- strontium trisulfide (SrS3) (space group Aea2): r2SCAN V/N 25.2 Å³/atom
- NaInSe2 (space group R-3m), (21-34) face: r²SCAN+rVV10 surface energy γ 0.51 J/m²
- SrAuAl6 (space group P4/mmm): r2SCAN net magnetization 0.00 μB/atom
- copper chromium disulfide (CuCrS2) (space group R3m): PBE0 V/N 16.5 Å³/atom; vs measured: volume 16.35 Å³/atom (300 K, diffraction)
- Cu6ZrWS8 (space group F-43m): r²SCAN+rVV10 ΔHf -0.63 eV/atom
- Hf15SiO32 (space group P-4m2), (001) surface: r²SCAN+rVV10 surface energy γ 1.76 J/m²
- half-Heusler ScAuSn (space group F-43m), start: r²SCAN: GW (G₀W₀@r²SCAN) theoretical band gap 0.30 eV
- Bi2(TeO4)(TeO3)2 (space group C2/c): HSE06 theoretical direct gap Eg^dir 4.23 eV, D_calc 6.21 g/cm^3, decomposition energy ΔEd (compound minus competing phases) 65 meV per atom
- Zr2Co21B6 (space group Fm-3m), double counting: fixed, kelvin: 600: r²SCAN+DMFT at 600 K with a fixed double counting, paramagnetic energy gap from paramagnetic DMFT 0.0 eV, largest PM-state long-lived site magnetic moment along one axis calculated with DMFT 0.60 μ_B, largest equal-time local moment ⟨m_z²⟩^(1/2) from dynamical mean-field theory (DMFT) 1.58 μ_B
- TaCoNi2 (space group Amm2): r²SCAN+DMFT at 600 K with a fixed double counting, paramagnetic energy gap from paramagnetic DMFT 0.0 eV, mass enhancement m*/m from DFT+DMFT 1.25, DMFT-calculated electronic heat capacity coefficient per f.u. 3.5 mJ/(mol K²), largest equal-time local moment ⟨m_z²⟩^(1/2) from dynamical mean-field theory (DMFT) 1.39 μ_B, largest PM-state long-lived site magnetic moment along one axis calculated with DMFT 0.08 μ_B
- Sr5B4TeO14 (space group P4/mnc): r2SCAN shear modulus μ 42 GPa, Young modulus 109 GPa
- SrScSi4N7 (space group P63mc): diffusion Monte Carlo on cohesion (with LDA's fixed nodes, against r²SCAN) DMC correction to the cohesive energy 0.02 eV/atom
- FeCo2Sn3 (space group Pmma): r2SCAN ΔHf 0.07 eV/atom
- ZnInAsTe (space group R3m): G₀W₀@HSE06 smallest direct quasiparticle gap from G0W0 on top of HSE06 1.31 eV, excess of the smallest direct quasiparticle bandgap over the fundamental one in one-shot GW from HSE06 0.00 eV
- FeCoB (space group Fmmm): r2SCAN theoretical band gap 0.00 eV
- Sr5Mn5O13 (space group P4/m): r²SCAN+U ΔHf -2.59 eV/atom